DFT results

When PdAgSn4 in P4/mmm is calculated with DFT (PBEsol), the lowest optical phonon at the zone centre (negative if imaginary) is 42.76 cm⁻¹. We ran r2SCAN meta-GGA on a V_Si× center in SrAg2Si2 in I4/mmm (cell size N_atoms = 25) and found that its mean outward shift of the defect site's first shell of neighbours is 0.127 Å and its largest shift of a host atom is 0.148 Å. We ran DFT (PBEsol) on the (110) surface of La4Ag3Cu in P4/mmm (7.8 Å film) and found that its density of states within about 0.2 eV of the Fermi level is 1.199 states/eV per atom. We ran HSE06 hybrid DFT on a Pt_Rh center in Zr4RhCu3 in R-3m (site fraction 1/4) and found that its density of states within about 0.4 eV of the Fermi level is 0.644 states/eV per atom. We ran optB88-vdW on the (10-10) surface of Au5Cu in P-62m (17.0 Å film) and found that its density of states within about 0.2 eV of the Fermi level is 0.304 states/eV per atom. When PtPdSn4 in P4/mmm is calculated with r2SCAN meta-GGA, the density of states within about 0.4 eV of the Fermi level is 0.352 states/eV per atom. We ran mBEEF on an O_i× center in In2AlP2As in Cm (cell size N_atoms = 36) and found that its calculated widest gap near the Fermi level is 1.501 eV and its calculated gap between filled and empty levels is 1.501 eV. When a V_Si× center (site 2 of 2) in Sn5Ge5Si2 in Cm (36-atom simulation cell, with respect to the elemental phases) is calculated with DFT (PBEsol) (remark: doubtful: it relaxed to a cell whose proportions differ from the given one's by over 8%), the formation energy is 0.66 eV. We ran HSE06 hybrid DFT on Rb2ZrCl4Br2 in I4/m and found that its calculated band gap is 4.58 eV. In experiments on Rb2ZrCl4Br2 (alloy, Fm-3m), the optical gap is 3.78 eV (optical band gap). When Nb5V in C2/m is calculated with PET-MAD-S 1.6 (machine-learned potential), the lowest optical phonon at the zone centre (negative if imaginary) is 104.9 cm⁻¹. We ran r2SCAN+D3(BJ) on NbVB(001) surface in I4/mmm (13.0 Å thick film) and found that its work function is 3.62 eV. We ran vdW-DF3-opt1 on La4PSe2S in I4/mmm and found that its volume is 26.7 Å³ per atom. When Li2YO6I(11-20) surface in R-3 (7.7 Å thick film) is calculated with SG4, the electron affinity is 5.01 eV. We ran PET-OMat-S (machine-learned potential) on Co2SnGe in P21/c and found that its bulk modulus is 128 GPa. When a thin film exposing the (010) face of RuCuO4 (~9 Å slab cut parallel to {100} of the tetragonal parent structure, with S occupying the outermost O sites) is calculated with HSE06 hybrid DFT, the density of states within about 0.2 eV of the Fermi level is 0.201 states/eV per atom. We ran rVV10+SOC on a sheet of UNI in P4/nmm (1 layer) and found that its magnetic moment is 0.57 μB per atom. When P substituting for O in Sr2GaTaO6 in Fm-3m (1 in 18) is calculated with r2SCAN+rVV10 (remark: doubtful: the cell's symmetry or starting geometry may have kept it from a lower structure), the substitution energy is 7.87 eV. When NbIr3(10-10) surface in P6_3/mmc (9.6 Å thick film) is calculated with TM, the density of states within about 0.2 eV of the Fermi level is 0.862 states/eV per atom. We ran r2SCAN meta-GGA on Sc6As2S in C2/m and found that its volume is 20.4 Å³ per atom. When Pb6Sn2Te3SSe4 in Cm is calculated with DFT (PBEsol), the volume is 29.3 Å³ per atom. When a (010) film of LaRu2B2 (about 9 Å thick, with Ce for the outermost La) is calculated with r2SCAN meta-GGA, the density of states within about 0.2 eV of the Fermi level is 0.656 states/eV per atom, the spin polarisation near the Fermi level is 12.83 % and the largest spin moment on one atom is 0.981 μB. We ran HSE06 hybrid DFT on K2LiScCl6(100) surface in I4/m (3.4 Å thick film) and found that its ionization energy is 7.37 eV. We ran r2SCAN meta-GGA on K5AuCl4(010) surface in C2/m (8.9 Å thick film) and found that its surface energy is 0.28 J/m². We ran DFT (PBEsol) on TiPdNiAl(110) surface in F-43m (12.8 Å thick film) and found that its surface energy is 1.80 J/m².